Simulation summary

MgZn3S3Se (Amm2), -3% biaxial strain in the (001) plane / GGA-PBEsol / theoretical direct band gap 1.815 eV
Ag₂Cu₂Al₇In (Fmm2, no. 42) / rev-vdW-DF2 (remark: doubtful: it includes the strain energy of another functional's geometry) / enthalpy of mixing ΔH_mix from the P4/mmm end members AgCuIn₄ and AgCuAl₄ 26.24 meV/atom
Ga2Al3N5 (R3m), -3.6% biaxial strain in the (0001) plane / HLE17 / theoretical band-gap energy 3.53 eV; vs experiment: Ga2Al3N5 (alloy, P63mc): band gap 5.0 eV (film, 10 K, band-edge photoluminescence peak)
LiAgIn₂SeS₃ (P1, no. 1) / MACE-MPA-0+D3(BJ) (machine-learned potential) / vt (polycrystal) 1.776 km/s / θD^el 206.3 K
Sr₄SbTe₂Cl (I4/mmm, no. 139), -2.4% (100) biaxial strain / GLLB-SC / theoretical band-gap energy 2.39 eV
ilmenite-type ZnSnO3 (R-3) / GGA-PBEsol / theoretical band-gap energy 1.44 eV; vs experiment: band gap 3.7 eV (powder, optical absorption)
Sr₃Sn₂O₇ (Cmmm, no. 65) / MACE-MPA-0 (machine-learned potential) (remark: doubtful: it relaxed to a cell whose proportions differ from the given one's by over 8%; without LO-TO splitting) / highest phonon wavenumber at q = 0 (without LO–TO splitting) 709 cm-1
thortveitite (Sc2Si2O7) (C2/m) / HSE / theoretical direct band gap 6.565 eV